Computed values

| Formula | Space group | Case | Functional | Result | measured |
|---|---|---|---|---|---|
| sodium indium gallium fluoride (NaIn2GaF6) | Fm-3m | - | r2SCAN meta-GGA | density ρ 4.90 g/cc; E_hull (compound itself excluded from the hull) 29 meV atom⁻¹; atomisation energy per atom 3.90 eV atom⁻¹ | - |
| potassium thallium chloride (KTlCl2) | P4/mmm | - | r2SCAN meta-GGA | magnetic moment per atom 0.00 μ_B/atom | - |
| IrSi3P3 | Cm | - | r2SCAN meta-GGA | calculated bandgap 1.51 eV | smallest direct gap 1.8 eV (powder, diffuse reflectance) |
| scandium chromium vanadium oxide (ScCrV2O6) | P1 | - | r²SCAN+U | magnetic moment per atom 0.00 μ_B/atom | - |
| cesium indium bromide (CsInBr4) | Ama2 | - | r²SCAN+rVV10 | density ρ 4.21 g/cc; atomisation energy per atom 2.94 eV atom⁻¹ | - |
| Ra2BiO3I | P21/m | - | r²SCAN+rVV10 | magnetic moment per atom 0.00 μ_B/atom | - |
| ScMn6Si6 | P6/mmm | - | r2SCAN meta-GGA | magnetic moment per atom 0.00 μ_B/atom | - |
| KAlSiS4 | I-4 | - | GGA-PBE | cell volume per atom 25.8 Å³/atom | - |
| Rb2CuAsSe4 | Fddd | - | r²SCAN+rVV10 | cell volume per atom 29.4 Å³/atom | - |
| Gd4N3H2F | R3m | - | r2SCAN meta-GGA | maximum atomic magnetic moment μ_max 6.90 μ_B; magnetisation μ0M 2.41 T; energetic preference for ferromagnetism over the lowest-lying alternative ordering 0.0 meV per magnetic atom | - |
| lithium tantalum boride (LiTa3B6) | Amm2 | - | GGA-PBE | enthalpy of formation -0.57 eV atom⁻¹ | - |
| Ca2FeSeCl4 | P-1 | - | r²SCAN+U+rVV10 | magnetic moment per atom 0.00 μ_B/atom | - |
| thallium(I) metavanadate (TlVO3) | Cm | - | r2SCAN meta-GGA | cell volume per atom 16.2 Å³/atom | - |
| rubidium sulfide (RbS) | P-62m | - | HSE06 hybrid DFT | calculated Eg (direct) 2.82 eV | - |
| FeVO4 | Cmcm | - | r²SCAN+U+rVV10 | magnetic moment per atom 0.00 μ_B/atom | - |
| beryllium manganese fluoride (BeMnF4) | I41/amd | double counting: following, kelvin: 600 | PBEsol+DMFT at 600 K, paramagnetic | paramagnetic DFT+DMFT gap 8.2 eV; maximum single-axis long-lived local moment of the paramagnetic phase from DMFT 4.9 μ_B; max. local √⟨m_z²⟩ (DMFT) 4.94 μ_B | - |
| Zr2Mo3B14 | P-6m2 | - | r2SCAN meta-GGA | cell volume per atom 9.0 Å³/atom | - |
| FeZrF6 | Immm | - | r²SCAN+U | first-stage gravimetric F2 release capacity 14.6 % | - |
| Ti3Al5Ge2 | I4/mmm | - | r2SCAN meta-GGA | elastic shear modulus 70 GPa; Young's modulus 174 GPa | - |
| FeCoSi | P3m1 | - | r2SCAN meta-GGA | calculated bandgap 0.00 eV | - |
| Mg-In-Ga compound Mg2In5Ga | P4/mmm | - | GGA-PBE | enthalpy of formation -0.03 eV atom⁻¹ | - |
| K2BaTiSe4 | Fddd | - | GGA-PBE | cell volume per atom 34.0 Å³/atom | - |
| Ba2CrNbO6 | Fm-3m | - | GGA-PBE | magnetic moment per atom 0.00 μ_B/atom | - |
| francium bismuth fluoride (FrBiF6) | Fm-3m | - | G0W0@r²SCAN (with r²SCAN's spin-orbit coupling added) | calculated minimum direct band gap (G0W0+SOC) 8.45 eV; calculated G0W0+SOC direct–fundamental gap difference 0.41 eV | - |